Simulation summary

- CSi5N8 [I-4]: PBEsol me* 0.55 m_e
- CuNbO3 [Cc]: MACE-MPA-0+D3(BJ) (machine-learned potential) atomic volume 11.4 Å3/atom; vs experiment: CuNbO3 (C2/m): volume 13.54 Å³/atom (diffraction)
- platinum germanide (Pt2Ge) [P63/mmc, #194], on the lattice of Ni2Ge: PBEsol electronic density of states near the Fermi level (within about 0.2 eV) 0.397 states/eV per atom
- magnesium bismuth selenide (Mg4Bi2Se) [P4/mmm, #123]: LDA (VWN) electronic density of states near the Fermi level (within about 0.2 eV) 0.373 states/eV per atom
- manganese gallium germanide (MnGaGe) [P4/nmm, #129]: LDA electronic density of states near the Fermi level (within about 0.2 eV) 0.473 states/eV per atom, near-EF spin polarization 26.00 %, maximum atom-resolved spin moment 2.473 μ_B; vs experiment: ordered moment 1.66 μB (Cu2Sb type, for Mn, M(I) site)
- WO2F2 [Pmc21, #26], +1% biaxial strain in the (100) plane: HSE06@PBE calculated smallest direct gap 4.822 eV
- Cd2SbCl [P3m1, #156]: PBE density 4.618 g/cm^3, average nearest-neighbor distance 2.802 Å, unit-cell parameter a 4.790 Å, c-axis length 6.915 Å, mean distance d_avg of the 4 nearest atoms from the Sb site 2.775 Å
- HfSiO4 [Fmmm, #69], +2.4% biaxial strain in the (100) plane: PBEsol unit-cell parameter a 5.425 Å, unit cell dimension b 13.85 Å, c-axis length 15.32 Å, density 3.122 g/cm^3, average nearest-neighbor distance 1.732 Å, minimum first-shell distance around Hf 1.916 Å; vs experiment: unstrained HfSiO4 (tetragonal, I41/amd): density 7 g/cm³ (298 K)